Computed values

In the lab, CuCl (F-43m) shows a formation enthalpy of -134.7 kJ/mol (zincblende, 298 K). DFT (r2SCAN) gives zinc-blende CuCl (F-43m) a formation energy of -0.55 eV atom⁻¹.
hybrid DFT (HSE06) gives KY(TeO3)2 (Pnma) a formation energy of -1.91 eV atom⁻¹.
DFT-PBE predicts that InTlP₂Se₆ (P1̄) (remark: it relaxed far from the starting structure) has a formation energy of -0.29 eV atom⁻¹.
HSE06+D3 gives orthorhombic PbCsBr₃ a formation energy of -1.43 eV atom⁻¹.
hybrid DFT (HSE06) gives NdAlGe (I41md) a formation energy of -0.80 eV atom⁻¹.
In the lab, K2Se (Fm-3m) shows a formation enthalpy of -394 kJ/mol (298 K, thermochemical tables). rVV10 predicts that antifluorite K2Se (Fm-3m) has a formation energy of -1.16 eV atom⁻¹.
Experimentally, K2O2 (Cmce) has a formation enthalpy of -494.8 kJ/mol (298 K, Kubaschewski thermochemical tables). PBE+D3 predicts that K₂O₂ (Cmce) has a formation energy of -1.16 eV atom⁻¹.
In the lab, Ag2WO4 (phase not stated) shows a formation enthalpy of -221.2 kcal/mol, or -1.37 eV/atom (298 K). rev-vdW-DF2 predicts that Ag2WO4 (Pnn2) has a formation energy of -1.34 eV atom⁻¹.
PBE0 gives InYO₃ (P6₃cm) a formation energy of -2.70 eV atom⁻¹.
r2SCAN, corrected for spin-orbit coupling predicts that Li2MoO3(TeO3) (P21/c) has a formation energy of -1.93 eV atom⁻¹.
optB88-vdW predicts that cubic Hf₃N₄ (I4̄3d) has a formation energy of -1.79 eV atom⁻¹.
Measurements on CoF2 (P42/mnm) find a formation enthalpy of -671.5 kJ/mol (298.15 K). rev-vdW-DF2 gives rutile-type CoF₂ a formation energy of -1.77 eV atom⁻¹.
When RbH (Fm-3m) is measured, the formation enthalpy is -12 kcal/mol (rock-salt, 298 K). r2SCAN+D3 predicts that rock-salt RbH (Fm-3m) has a formation energy of -0.29 eV atom⁻¹.
Measurements on PbNb3 (Pm-3n) find a formation enthalpy of -41.6 kJ/mol (high-temperature direct synthesis calorimetry). hybrid DFT (HSE06) gives A15 PbNb₃ a formation energy of -0.01 eV atom⁻¹.
In experiments on Ni3TeO6 (R3), the formation enthalpy is -1265 kJ/mol (powder, 298 K, transpiration vapour pressure). HSE06+D3 predicts that Ni₃TeO₆ (R3) (remark: D3 may have made this false) has a formation energy of -1.35 eV atom⁻¹.
DFT-PBEsol predicts that Ga₂EuSe₄ (Fddd) has a formation energy of -1.03 eV atom⁻¹.
Experiment gives CuSiO3·H2O (R-3) a formation enthalpy of -324.8 kcal/mol for CuSiO3(H2O) (dioptase). revPBE predicts that CuSiO₃·H₂O (R3̄) has a formation energy of -1.40 eV atom⁻¹.
rev-vdW-DF2 gives alpha-Mo₃Bi₂O₁₂ a formation energy of -1.90 eV atom⁻¹.
As measured, CoCO3 (R-3c) has a formation enthalpy of -716 kJ/mol, or -1.48 eV/atom (hexagonal). DFT-PBE predicts that CoCO₃ (R3̄c) has a formation energy of -1.09 eV atom⁻¹.
r2SCAN+D4 predicts that Na2Zn3(SeO3)4 (C2/c) has a formation energy of -1.34 eV atom⁻¹.
In the lab, Al3Y (P63/mmc) shows a formation enthalpy of -185.6 kJ/mol, or -0.4809 eV/atom (Calvet calorimetry). hybrid DFT (HSE06) predicts that D019 Al₃Y (P6₃/mmc) has a formation energy of -0.49 eV atom⁻¹.
vdW-DF-cx gives Pb3Bi2S6 (Cmcm) a formation energy of -0.50 eV atom⁻¹.
BEEF-vdW predicts that calcite-type VBO₃ (R3̄c) has a formation energy of -2.33 eV atom⁻¹.
BLYP gives triclinic TlSbS₂ a formation energy of -0.39 eV atom⁻¹.